* K3SbSe4 (I-43m): DFT (PBE) heat of formation -0.86 eV per atom
* TaCrSr2O6 (I4/m): DFT (PBE) largest local moment 2.26 Bohr magnetons, saturation magnetic polarisation Js 0.00 T, ferromagnetic stabilization energy relative to the lowest competing magnetic order -47 meV per magnetic atom
* double perovskite CoSr2TeO6: r2SCAN+rVV10 heat of formation -2.21 eV per atom
* MnOs2O6 (P312): r2SCAN+U ρ 9.34 g/cm3, D(EF) 0.26 per eV per atom
* ordered Rb1.5Na0.5I (P-3m1): r2SCAN+rVV10 ρ 2.65 g/cm3, energy of cohesion 2.16 eV per atom
* TaInSr2O6 (C2): DFT (r2SCAN) shear modulus of elasticity 66 GPa, E 173 GPa
* calcite-type GaBO3 (R-3c): DFT (PBE) calculated band gap 3.81 eV
* Rh3Sr2 (Cmce): DFT (PBEsol) ρ 7.36 g/cm3, D(EF) 0.83 per eV per atom
* CaCr2O4 (P21/m): r2SCAN+U heat of formation -2.70 eV per atom [measured: CaCr2O4 (phase not stated): formation enthalpy = -1830 kJ/mol (298 K)]
* CsNi2F6 (Fd-3m): r2SCAN+U ρ 4.62 g/cm3, formation energy ΔEcp relative to the most competing phases 0 meV/atom, D(EF) 0.16 per eV per atom
* OsN2F4 (C2/m): DFT (r2SCAN) calculated band gap 0.45 eV
* CoWB (Pnma): DFT (PBEsol) magnetic moment per atom 0.00 μB per atom
* ZnCu (Cmmm): DFT (r2SCAN) magnetic moment per atom 0.00 μB per atom
* Ni: DFT (r2SCAN) mean atomic volume 10.5 Å3/atom [measured: volume = 10.94 Å³/atom (293 K, diffraction)]
* MnNaS2 (C2/m): DFT (r2SCAN) largest local moment 3.63 Bohr magnetons, saturation magnetic polarisation Js 0.00 T, ferromagnetic stabilization energy relative to the lowest competing magnetic order -59 meV per magnetic atom
* Ca7Ge (Fm-3m): DFT (PBE) heat of formation -0.01 eV per atom